With LAK, we obtain for CrSeO6 (space group P4/mmm) a density of states within about 0.2 eV of the Fermi level of 0.452 states/eV per atom. Calculations on Mo2AlC MAX phase (space group P63/mmc, no. 194) with DFT (LDA) (remark: doubtful: it includes the strain energy of another functional's geometry) yield a formation energy of -0.23 eV per atom. With mTASK, we obtain for Mg4ZnS5 (space group R3m) (on the lattice of Mg4ZnSe5) a calculated smallest direct gap of 4.194 eV. With MACE-MPA-0 (machine-learned potential), we obtain for monoclinic Sn3Si3C4Ge2 (space group Cm, no. 8) a shear modulus (Hill average) of 33.50 GPa, a Young's modulus (Hill average) of 90.30 GPa, a Poisson's ratio (Hill average) of 0.348, a longitudinal speed of sound in a polycrystal of 5.234 km/s, a transverse speed of sound in a polycrystal of 2.528 km/s and an elastic Debye temperature of 330.8 K. Calculations on CsCl-type RhFe (using the RhGa cell parameters) with DFT-PBEsol yield an elastic constant C12 of 162.4 GPa, an elastic constant C44 of 109.9 GPa, a largest spin moment on one atom of 3.134 μB, a Poisson's ratio (Hill average) of 0.324, a longitudinal speed of sound in a polycrystal of 5.509 km/s and a transverse speed of sound in a polycrystal of 2.813 km/s. In the lab, unstrained RhFe (CsCl structure, Pm-3m) shows an ordered moment of 3 μB (for Fe, neutron scattering). Calculations on 2H-niobium(IV) sulfide (ε_[1-100] = -0.75%, uniaxial) with PBEsol+DMFT yield a largest lasting moment of a d shell in the paramagnet of 0.239 μB, a largest instantaneous moment of a d shell of 1.691 μB and a mass enhancement of the quasiparticles of 1.164. With DFT-PBEsol, we obtain for orthorhombic LaHfNO2 (space group Pmma, no. 51) a mean electron effective mass of 0.51 electron masses. Calculations on tetragonal ScRh2NiB (space group P4/mmm, no. 123) with DFT-r2SCAN yield a density of states within about 0.2 eV of the Fermi level of 0.052 states/eV per atom.